SnSi2Ge3 (100) (I-4m2), 4.0 Å thick hydrogen-passivated film
functional: PBEsol
calculated band-gap energy: 1.39 eV

wurtzite indium phosphide (10-10), slab thickness = 10.8 Å
functional: PBEsol
calculated band-gap energy: 1.03 eV
experiment: InP (P63mc): band gap 1.42 eV (nanostructure, 300 K, photoluminescence)

GaSe (gallium selenide) (P-6m2), 2D slab, 4 monolayers
functional: HSE06@PBE
calculated band-gap energy: 1.78 eV
experiment: GaSe (single tetralayer (Se-Ga-Ga-Se), P-6m2): optical gap 3.3 eV (monolayer, cathodoluminescence)

wurtzite gallium phosphide (11-20), slab thickness = 7.7 Å
functional: RPBE+D3
calculated band-gap energy: 1.83 eV
experiment: GaP (P63mc): band gap 2.19 eV (nanostructure, film, 10 K, photoluminescence excitation)

BN (P-6m2)
functional: HSE06
calculated band-gap energy: 5.65 eV
experiment: optical gap 6.04 eV (deep-UV cryogenic micro-photoluminescence of the exciton)

RbKBrI (110) (P4/mmm), slab thickness = 7.1 Å
functional: HSE03
calculated band-gap energy: 4.83 eV

CdZnO2 (P-4m2)
functional: PBE
calculated band-gap energy: 0.00 eV

monoclinic HfO2 (P21/c), (010) surface, 7.8 Å film
functional: PBE0@PBE
calculated band-gap energy: 4.13 eV
experiment: bulk HfO2 (monoclinic, P21/c): band gap 5.8 eV